TaAgPtZn [I-4m2] (on the lattice of TaRhPtZn) was studied in HSE06 hybrid DFT (remark: without LO-TO splitting), where its top zone-centre optical mode equals 215 1/cm.
Within PET-MAD-S 1.6+D3(BJ) (machine-learned potential), pyrite-type lead dioxide (+3% shear strain between [110] and [001]) (remark: without LO-TO splitting) is found to have a top zone-centre optical mode of 560 1/cm. Experimentally, unstrained PbO2 (P42/mnm) has a highest zone-centre phonon of 653 cm⁻¹ (Raman).
trigonal LaTiPt₂Ge₂ [P3̄m1] was studied in HSE06 hybrid DFT (remark: without LO-TO splitting), where its top zone-centre optical mode equals 232 1/cm.
Within DFT (PBEsol), K2PtSe2 [Immm] (+1.5% shear strain between [100] and [010]) (remark: without LO-TO splitting) is found to have a top zone-centre optical mode of 220 1/cm.
tetragonal ordered Rb₂S₀.₅Se₀.₅ [P4/mmm] (+0.5% biaxial strain in the (001) plane) was studied in vdW-DF-cx (remark: without LO-TO splitting), where its top zone-centre optical mode equals 167 1/cm.
Within HSE06 hybrid DFT, CuGaI4 [I-4] (at 0.5 GPa) (remark: without LO-TO splitting) is found to have a top zone-centre optical mode of 219 1/cm.
Within DFT (PBEsol), AgO [P42/mmc] (remark: without LO-TO splitting) is found to have a top zone-centre optical mode of 474 1/cm.
trigonal Zr₄TiHfN₆ [P3m1] was studied in SevenNet-0 (machine-learned potential) (remark: without LO-TO splitting), where its top zone-centre optical mode equals 538 1/cm.
Within PET-OMat-S (machine-learned potential), rhombohedral Zr₂Ir₃Cd₂ [R3̄m] (remark: without LO-TO splitting) is found to have a top zone-centre optical mode of 193 1/cm.
Within DFT (PBEsol), chalcopyrite copper aluminum ditelluride (at 1 GPa) (remark: without LO-TO splitting) is found to have a top zone-centre optical mode of 323 1/cm.
HfZrMo4 [F-43m] was studied in r2SCAN meta-GGA (remark: without LO-TO splitting), where its top zone-centre optical mode equals 328 1/cm.
CsNa2LaI6 [R3] was studied in r2SCAN meta-GGA (remark: without LO-TO splitting), where its top zone-centre optical mode equals 150 1/cm.
tetragonal Cu₂AlBSe₄ [I4̄] was studied in r2SCAN meta-GGA (remark: without LO-TO splitting), where its top zone-centre optical mode equals 539 1/cm.
Within MACE-MPA-0 (machine-learned potential), orthorhombic LaIrCu [Imma] (remark: without LO-TO splitting) is found to have a top zone-centre optical mode of 207 1/cm.
Within DFT (PBEsol), orthorhombic CaCuIn₂ [Cmcm] (at 0.5 GPa) (remark: without LO-TO splitting) is found to have a top zone-centre optical mode of 191 1/cm.
Within DFT (PBEsol), Cd4SSe2Te [R3m] (-1% biaxial strain in the (10-10) plane) (remark: without LO-TO splitting) is found to have a top zone-centre optical mode of 275 1/cm.